According to PBE, KS2Y (space group R-3m, No. 166) has a bulk modulus K of 43 GPa.
According to PBE+D3(BJ), ordered In0.5Ga0.5Se (space group R3m, No. 160) has a bulk modulus K of 29 GPa.
At the MACE-MPA-0 (machine-learned potential) level, NbO6Sr2Ti (space group P4/mmm, No. 123) shows a bulk modulus K of 173 GPa.
At the PET-OMat-S (machine-learned potential) level, Co2Fe2Pd3 (space group I4mm, No. 107) shows a bulk modulus K of 160 GPa.
At the MACE-MPA-0 (machine-learned potential) level, AlCoCuIr (space group F-43m, No. 216) shows a bulk modulus K of 194 GPa.
According to PET-OMat-S (machine-learned potential), MgLi5P (space group P4/mmm) has a bulk modulus K of 23 GPa.
According to MACE-MPA-0+D3(BJ) (machine-learned potential), Al3O6Sc (space group R3, No. 146) has a bulk modulus K of 212 GPa.
According to LDA, AsCaClMg (space group Pmm2, No. 25) has a bulk modulus K of 46 GPa.
According to PET-OMat-S (machine-learned potential), RuAsP (space group Pmn21) has a bulk modulus K of 162 GPa.
At the SevenNet-0 (machine-learned potential) level, Fe2Ni2Pt3Rh (space group Cmmm, No. 65) shows a bulk modulus K of 176 GPa.
At the PET-MAD-S 1.6 (machine-learned potential) level, YScGaN3 (space group P3m1) shows a bulk modulus K of 188 GPa.
According to PBE, SrSi2 (space group P4132) has a bulk modulus K of 60 GPa. Measurements on it find a bulk modulus of 50.3 GPa (SrSi2 type).
According to r2SCAN, Rb2WCl6 (space group Fm-3m) has a bulk modulus K of 16 GPa.
At the EAM (force field) level, Co5Cu3Fe2 (space group P3m1, No. 156) shows a bulk modulus K of 153 GPa.
According to r2SCAN, ordered Cd0.5Zn0.5Se (space group P-4m2, No. 115) has a bulk modulus K of 58 GPa.
According to MACE-MPA-0+D3(BJ) (machine-learned potential), silver chloride (space group P63mc, No. 186) has a bulk modulus K of 36 GPa. Experiment gives AgCl (rock salt, Fm-3m) a bulk modulus of 44.03 GPa (single crystal, 300 K, adiabatic, ultrasonic pulse).
At the PET-OMat-S+D3(BJ) (machine-learned potential) level, GeN4SiSn (space group Pm, No. 6) shows a bulk modulus K of 122 GPa.
According to SevenNet-l3i5 (machine-learned potential), Al6CoRu3 (space group P3m1, No. 156) has a bulk modulus K of 136 GPa.
According to PET-OMat-S (machine-learned potential), InMg14Zn (space group Amm2, No. 38) has a bulk modulus K of 34 GPa.
At the MACE-MPA-0 (machine-learned potential) level, lithium iron(III) oxide (space group R-3m, No. 166) (remark: doubtful: the cell is unstable against strain in DFT) shows a bulk modulus K of 115 GPa. Experiment gives LiFeO2 (disordered rock salt, Fm-3m) a bulk modulus of 152.8 GPa (300 K, synchrotron powder XRD).
At the r2SCAN level, wurtzite AlP (space group P63mc) shows a bulk modulus K of 90 GPa. In experiments on AlP (F-43m), the bulk modulus is 95 GPa.
According to EAM (force field), Al5W (space group P6322, No. 182) has a bulk modulus K of 74 GPa.
According to MACE-MPA-0 (machine-learned potential), Li4Zn2SiGeO8 (space group Pm) has a bulk modulus K of 87 GPa.
At the AM05 level, 2H-gallium antimonide shows a bulk modulus K of 50 GPa. Measurements on GaSb (F-43m) find a bulk modulus of 57 GPa.